Calculated properties

Sr2Rh2Sn (Immm, #71) | DFT-PBEsol | volume: 23.8 Å³/atom
Li2MgGeO4 (lithium magnesium germanate) (C2/m, #12) | DFT-r2SCAN | volume: 8.6 Å³/atom
Bi3TeI (R3m, #160) | r²SCAN+rVV10 | volume: 37.6 Å³/atom
YPSe (P4/nmm, #129) | DFT-r2SCAN | volume: 21.0 Å³/atom
Ni2PtGa3 (Cmmm) | DFT-r2SCAN | volume: 15.1 Å³/atom
K4Zn4BiP3 (Pmm2) | DFT-r2SCAN | volume: 26.6 Å³/atom
LiRh2Sn (F-43m, #216) | DFT-r2SCAN | volume: 15.0 Å³/atom
KNa2Au3Sb2 (R-3m, #166) | DFT-r2SCAN | volume: 26.5 Å³/atom
KTh2Te6 (Amm2, #38) | r²SCAN+rVV10 | volume: 35.6 Å³/atom
ZnGa2GeN4 (P-42m, #111) | DFT-HSE06 | volume: 11.3 Å³/atom
CsLiO (Cmce, #64) | r²SCAN+rVV10 | volume: 19.3 Å³/atom
TiCuHg2 (F-43m, #216) | DFT-r2SCAN | volume: 17.5 Å³/atom
chalcopyrite magnesium silicon nitride | DFT-r2SCAN | volume: 10.6 Å³/atom
Mg2TiPd3 (P-3m1) | DFT-PBEsol | volume: 15.5 Å³/atom
AgGaTe2 (I-42d) | HSE06+D3 | volume: 29.3 Å³/atom; vs measured: volume = 29.51 Å³/atom (diffraction)
HgI2 (P63mc) | r²SCAN+rVV10 | volume: 40.0 Å³/atom; vs measured: HgI2 (P42/nmc): volume = 39.46 Å³/atom (diffraction)
MoS4 (molybdenum tetrasulfide) (R-3, #148) | DFT-r2SCAN | volume: 24.4 Å³/atom
Sr3SnBr4F4 (P4mm, #99) | r²SCAN+rVV10 | volume: 21.4 Å³/atom
Cs3AgO (Pm-3m) | DFT-r2SCAN | volume: 40.3 Å³/atom
Lu4Ni2C4N (Pmm2) | r²SCAN+rVV10 | volume: 12.6 Å³/atom
NaSbP2Se6 (P21, #4) | r²SCAN+rVV10 | volume: 25.5 Å³/atom
Sc2Ti3CN4 (R-3m, #166) | DFT-PBEsol | volume: 10.1 Å³/atom
Sr2SnSeS3 (Ama2, #40) | r²SCAN+rVV10 | volume: 27.9 Å³/atom
CsLiHfSe3 (Cmcm, #63) | r²SCAN+rVV10 | volume: 26.6 Å³/atom
SnP2S7 (C2, #5) | DFT-r2SCAN | volume: 27.9 Å³/atom
SC16 copper(I) chloride | r²SCAN+rVV10 | volume: 16.9 Å³/atom; vs measured: CuCl (P63mc): volume = 21.25 Å³/atom (diffraction)
Ar2BiScF6 (Fm-3m, #225) | DFT-r2SCAN | volume: 16.3 Å³/atom
RbLiBeF4 (F-43m, #216) | DFT-r2SCAN | volume: 16.2 Å³/atom
Pd5CdAs (P4/mmm, #123) | r²SCAN+rVV10 | volume: 15.9 Å³/atom
Ba2ThTiO6 (R-3, #148) | DFT-r2SCAN | volume: 15.4 Å³/atom
NaAlTe2 (R-3m, #166) | r²SCAN+rVV10 | volume: 26.7 Å³/atom
AgO (silver(II) oxide) (C2, #5) | DFT-r2SCAN | volume: 13.3 Å³/atom; vs measured: AgO (C2/c): volume = 13.33 Å³/atom (diffraction)